Simulation summary

## Sc3B4 [Immm, #71]
r2SCAN+rVV10 results
ΔEf: -0.72 eV/atom

## double perovskite ReBa2NaO6
r2SCAN+rVV10 results
ΔEf: -2.62 eV/atom

## CsCl-type CdTm [Pm-3m, #221]
r2SCAN results
ΔEf: -0.38 eV/atom

## cubic perovskite HgCsF3
r2SCAN+rVV10 results
ΔEf: -2.25 eV/atom

## Hf7As4 [C2/m, #12]
OFR2 results
ΔEf: -0.90 eV/atom

## RbC3O3 [C2/m]
r2SCAN+rVV10 results
ΔEf: -1.04 eV/atom

## Pb2Bi2Po2S3 [P-3m1]
optB86b-vdW results
ΔEf: -0.40 eV/atom

## SnZnLi2Te4 [I-42m, #121]
r2SCAN+rVV10 results
ΔEf: -0.63 eV/atom

## CaW15Rh48 [Fmm2]
r2SCAN results
ΔEf: -0.28 eV/atom

## Mo7NbBa24O48 [P1, #1]
r2SCAN results
ΔEf: -2.82 eV/atom

## ZrMg15Si16O48 [Cmm2, #35]
r2SCAN results
ΔEf: -2.78 eV/atom

## SbPO5H [P-1, #2]
r2SCAN results
ΔEf: -1.75 eV/atom

## Mg2Ga2Ti2O9 [P-3c1], no spin
r2SCAN+U results
ΔEf: -2.87 eV/atom

## USb2O6 [C2/m, #12]
r2SCAN+rVV10 results
ΔEf: -2.29 eV/atom

## NiZr2Hf [Cmcm, #63]
r2SCAN results
ΔEf: -0.23 eV/atom

## Ga4Ti3Hf2 [P21/c, #14]
r2SCAN results
ΔEf: -0.56 eV/atom

## A15 PtNb3, no spin
r2SCAN+rVV10 results
ΔEf: -0.45 eV/atom

## SnZnCuAgTe4 [I-4, #82]
r2SCANh results
ΔEf: -0.31 eV/atom

## alpha-GeS, no spin
r2SCAN+rVV10 results
ΔEf: -0.28 eV/atom
experiment: GeS (Pnma): formation enthalpy = -69 kJ/mol (298 K)

## ordered Hf0.5Ti0.5O2 [Cmmm, #65]
r2SCAN results
ΔEf: -3.50 eV/atom
experiment: HfTiO4 (orthorhombic alpha-PbO2 type, disordered, Pbcn): formation enthalpy = -2034 kJ/mol, or -3.513 eV/atom (powder, 298 K, oxide-melt solution calorimetry with tabulated oxide enthalpies)

## Ni6HfGe4 [P-6m2, #187]
r2SCAN results
ΔEf: -0.38 eV/atom

## double perovskite RuNiNd2O6
r2SCAN results
ΔEf: -2.47 eV/atom

## DyBi2O4Cl [P4/mmm]
r2SCAN results
ΔEf: -2.25 eV/atom

## AlZr4C3 [P63/mmc, #194]
r2SCAN results
ΔEf: -0.89 eV/atom